DFT results

In the lab, unstrained PbTiO3 (I4/m) shows a volume of 14.65 Å³/atom (293 K, diffraction). When pre-perovskite lead(II) titanate (space group I4/m) (uniaxial strain ε = +1% along [001]) is calculated with PET-MAD-S 1.6 (machine-learned potential), the mean atomic volume is 14.7 Å³ per atom.
When BeMgO2 (space group P3m1) is calculated with SevenNet-0 (machine-learned potential), the min. optical phonon freq. at Γ (imag. as negative) is 210.2 cm⁻¹.
When TaTiW2 (space group P2/m) is calculated with PBEsol, the mean atomic volume is 16.1 Å³ per atom.
When AlGaNP (space group P3m1) ((0001) in-plane biaxial strain of +1%) is calculated with LDA, the min. optical phonon freq. at Γ (imag. as negative) is 115.8 cm⁻¹.
We ran r²SCAN on a 2D sheet of In2Te3 (indium sesquitelluride) and found that its mean nearest-neighbor separation is 2.931 angstrom, its out-of-plane distance between the outermost atoms is 6.986 angstrom, its cell parameter a is 4.254 angstrom and its mean distance d_avg of the 6 nearest atoms from the In site is 3.021 angstrom.
When Hg3Mn (space group P4/mmm) is calculated with PET-OMat-S (machine-learned potential), the mean atomic volume is 21.4 Å³ per atom.
We ran optB88-vdW on As3GaN4 (space group P3m1) and found that its computed E_g (direct) is 0.694 eV.
When AlN2Sc (space group P4/mmm) is calculated with LDA, the computed band gap E_g is 0.55 eV.
We ran PBE on Cs2IBr (space group Fm-3m) (+0.8% biaxial strain in the (001) plane) and found that its mean atomic volume is 48.3 Å³ per atom.
We ran PBE on CdHg2Zn5Se8 (space group Pm) (on the lattice of CdHg2Zn5S8) and found that its electron effective mass is 0.12 mₑ.
When As2Li3O6Sb (space group C2/m) is calculated with PBE, the electron effective mass is 0.42 mₑ.
We ran PBEsol on Pt4B3 (space group C2/c) and found that its ΔH_f is -0.12 eV atom⁻¹.
Experiment gives CaSiO3 (wollastonite, P-1) a longitudinal speed of sound of 7.48 km/s, a transverse speed of sound of 4.26 km/s and a Debye temperature of 594 K (from elastic constants). We ran PBEsol on davemaoite (monocalcium silicate) (space group Pm-3m) and found that its ν_VRH is 0.217, its polycrystalline P-wave velocity is 10.31 km/s, its aggregate shear-wave velocity V_S is 6.200 km/s and its Debye temperature Θ_D from the average sound velocity is 973.8 K.
When CaO6Sn2Sr (space group Fm-3m) is calculated with MACE-MPA-0+D3(BJ) (machine-learned potential), the bulk modulus B is 153 GPa.
We ran PBE+D3(BJ) on WS2 (tungsten(IV) sulfide) (space group P6_3/mmc) ((0001) in-plane biaxial strain of -1.2%) and found that its min. optical phonon freq. at Γ (imag. as negative) is 30.63 cm⁻¹.
When MnO (manganous oxide) (space group P4_2/mmc) is calculated with RPBE+U (remark: not the ground state), the net spin moment is 2.47 μB per atom.
When GaPO4 (trigonal, P3121) is measured, the formation enthalpy is -1413 kJ/mol. We ran PBE on GaPO4 (gallium(III) phosphate) (space group Pmc2_1) and found that its ΔH_f is -1.72 eV atom⁻¹.
When ReS3SeW (space group P3m1) is calculated with LDA (remark: doubtful: it includes the strain energy of another functional's geometry), the ΔH_f is -0.65 eV atom⁻¹.
When Li3VO4 (trilithium vanadate) (space group Pmn2_1) is calculated with PBE+U, the ΔH_f is -2.52 eV atom⁻¹.
When TiO2 (rutile, P42/mnm) is measured, the highest zone-centre phonon is 826 cm⁻¹ (single crystal, B2g mode). We ran PBEsol on alpha-PbO2-type titanium(IV) oxide (remark: without LO-TO splitting) and found that its highest-frequency Γ mode without LO–TO splitting is 806 cm⁻¹.
We ran PBE on LiNaTe2 (space group P6_3/mmc) (remark: doubtful) and found that its near-Fermi-level density of states (DOS, window half-width ≈ 0.2 eV) is 0.087 states/eV per atom.
We ran PBE on Al2GaSb3 (space group I-4m2) (under uniaxial strain of +1% in the [001] direction, other dimensions fixed) and found that its electron effective mass is 0.07 mₑ.
When unstrained NaBr (Fm-3m) is measured, the band gap is 7.1 eV. We ran PBE+D3(BJ) on rock-salt sodium bromide ((001) in-plane biaxial strain of -2.4%) and found that its computed band gap E_g is 4.32 eV.
We ran PBE on GaInSb2 (space group P3m1) (remark: without LO-TO splitting) and found that its highest-frequency Γ mode without LO–TO splitting is 213 cm⁻¹.
In the lab, BAs (F-43m) shows a volume of 13.63 Å³/atom (diffraction). When BAs (boron monoarsenide) (space group P6_3/mmc) is calculated with GFN1-xTB (tight binding), the mean atomic volume is 17.1 Å³ per atom.
We ran PBE on a sheet of Hf3Se5Te (-0.8% uniaxial strain along a shortest lattice vector) and found that its EA is 4.88 eV.
Experimentally, SiC (α (mainly 6H), P63mc) has a band gap of 2.86 eV (298 K). We ran GLLB-SC on SiC (space group P3m1) and found that its computed band gap E_g is 3.03 eV.
When Ag3O3V (space group I-43m) is calculated with PBE+U, the computed E_g sampled on the k-grid (possibly larger than the full-zone gap, set to 0 when less than 0.1 eV) is 1.90 eV.
When cubic plumbous fluoride (+2.4% biaxial strain parallel to (001), zero out-of-plane strain) is calculated with PBE, the E(ε) − E(0) is 8.579 meV/atom and the average in-plane stress (tensile positive) is 3.297 GPa.
When YTaO4 (yttrium orthotantalate) (space group Cmmm) is calculated with SCAN, the directional harmonic mean hole mass ⟨1/m_h*⟩⁻¹ is 2.311 mₑ.
When CdMgO4Zn2 (space group P3m1) is calculated with HSE06@PBE, the computed band gap E_g is 1.37 eV.
When Al5N8Y3 (space group Cmm2) is calculated with TPSS, the electron effective mass is 0.41 mₑ.